Calculated properties

compound; space group; case; method; remark; result; experiment
In5PSb4; R3m, No. 160; -; PET-OMAD-S (machine-learned potential); without LO-TO splitting; highest-frequency Γ mode without LO–TO splitting 296 cm-1; -
Ca2S3Sn; Immm, No. 71; -; DFT (PBEsol); -; mean atomic volume 23.1 A^3/atom; -
Hg3Te4Zn; Pm, No. 6; -; HISS; -; mean atomic volume 33.0 A^3/atom; -
CdKP; P6_3/mmc, No. 194; -; vdW-DF; -; minimum optical phonon frequency ω_min at the Γ point (imaginary modes negative) 50.15 cm-1; -
Fr2Rb2Ag4Te3Se; Cm; -; PET-MAD-S 1.6+D3(BJ) (machine-learned potential); -; "Voigt–Reuss–Hill shear modulus 13.37 GPa; isotropic Young's modulus in the Voigt–Reuss–Hill (VRH) scheme 34.23 GPa; maximum zone-centre vibrational frequency of the computational cell 155.1 cm-1; alloy formation enthalpy from the P-3m1 parent compounds FrRbAg2Te2 and FrRbAg2Se2 6.232 meV per atom; ν_VRH 0.281; polycrystalline longitudinal sound velocity 2.694 km/s"; -
AlCo2Fe; Fm-3m, No. 225; uniaxial strain ε = -0.75% along [111]; DFT (PBEsol); -; magnetic moment 1.23 μB/atom; unstrained AlCo2Fe (Fm-3m): saturation moment per atom = 1.35 μB (polycrystal, 4.2 K, SQUID magnetometry)
BeMnO4Zn2; I-42m, No. 121; uniaxial strain ε = -1.6% along [110]; r2SCAN meta-GGA; -; mean atomic volume 10.5 A^3/atom; -
BBrO3Sn2; P321, No. 150; -; WC; -; computed band gap 2.49 eV; -
Br2Cl2Cs2Zn; I4/mmm, No. 139; -; WC; -; minimum optical phonon frequency ω_min at the Γ point (imaginary modes negative) 45.70 cm-1; -
AlAu2Ta; P6_3/mmc, No. 194; -; DFT (PBEsol); -; minimum optical phonon frequency ω_min at the Γ point (imaginary modes negative) 52.44 cm-1; -
ClMgO6Tl; P312, No. 149; -; DFT (PBEsol); -; E_form -0.42 eV/atom; -
Mo2Nb4Ru3; P-3m1, No. 164; -; DFT (PBEsol); doubtful: the average over energy may be far from the value at the Fermi level itself, and can even change the other way; density of states within about 0.2 eV of the Fermi energy 0.978 states/eV per atom; -
La4C4SO3; Cm; -; r2SCAN meta-GGA; -; mean atomic volume 19.2 A^3/atom; -
CaF4Hg; P4/nmm, No. 129; 2/2 SL; GLLB-SC; -; average electron effective mass 0.73 m0; -
SrLaGa4; I-4m2; on the lattice of SrLaSi4; HISS; -; computed band gap 0.00 eV; -
Al2AsInP2; P3m1, No. 156; +4.5% biaxial strain parallel to (10-10); r2SCAN meta-GGA; -; computed band gap 0.69 eV; -
HfO6PtSr2; C2/m, No. 12; +3% biaxial strain parallel to (001); r2SCAN meta-GGA; -; "cell length a 10.12 Å; b-axis lattice constant 5.829 Å; c 5.663 Å; density ρ 8.013 g/cm^3; avg. NN distance rNN 2.134 Å; minimum first-shell coordination distance d_min of Pt 2.026 Å"; -
CdCsLiS2; P3m1, No. 156; -; DFT (PBEsol); -; total (electronic + ionic) dielectric constant 9.5; -
PdV5; Cmmm, No. 65; uniaxial strain ε = -1.5% along [001]; HSE06 hybrid DFT; without LO-TO splitting; highest-frequency Γ mode without LO–TO splitting 307 cm-1; -
CNb2Se2; R-3m, No. 166; -; HSE12s; -; density of states within about 0.2 eV of the Fermi energy 0.206 states/eV per atom; -
Sr4PBiO; I4mm; -; DFT (PBEsol); without LO-TO splitting; highest-frequency Γ mode without LO–TO splitting 317 cm-1; -
CNRuTi; R-3m, No. 166; -; r2SCAN meta-GGA; -; E_form -0.37 eV/atom; -
Cd4SSe2Te3Zn2; P1, No. 1; -1% biaxial strain parallel to (100); HSE06 hybrid DFT; -; mean atomic volume 28.8 A^3/atom; -
Al4Ga2P3Sb3; P-4m2, No. 115; -; r2SCAN+D4; -; mean atomic volume 24.3 A^3/atom; -
alpha-NaFeO2-type HfN2Sr; -; -; PET-OMAD-S (machine-learned potential); -; mean atomic volume 13.9 A^3/atom; -
GeSi; P-4m2, No. 115; -; PBEsol+SOC; -; computed Eg^dir 0.357 eV; -
F4Si; I-43m, No. 217; pressurized to 6 GPa; r2SCAN+D3(BJ); -; mean atomic volume 11.7 A^3/atom; F4Si (I-43m) at ambient pressure: volume = 15.83 Å³/atom (diffraction)
AgCd2InO4; I-42m; -; WC; doubtful: it includes the strain energy of another functional's geometry; E_form -0.91 eV/atom; -
MoW3; Immm, No. 71; +2% biaxial strain parallel to (010); HSEsol; -; mean atomic volume 15.8 A^3/atom; -
Ta3W2; I4/mmm, No. 139; at the lattice parameters of Ta3Nb2; r2SCAN meta-GGA; -; "avg. NN distance rNN 2.828 Å; average of the 8 shortest interatomic distances from the W site 2.841 Å"; -
C7Hf3Si4; R3m, No. 160; -; DFT (PBEsol); -; E_form -0.07 eV/atom; -
AsTe3; Pmmm, No. 47; at the lattice parameters of SbTe3; N12-SX; doubtful; "density of states within about 0.2 eV of the Fermi energy 0.472 states/eV per atom; mean Fermi velocity ⟨vF⟩ 14.31 10⁵ m/s"; -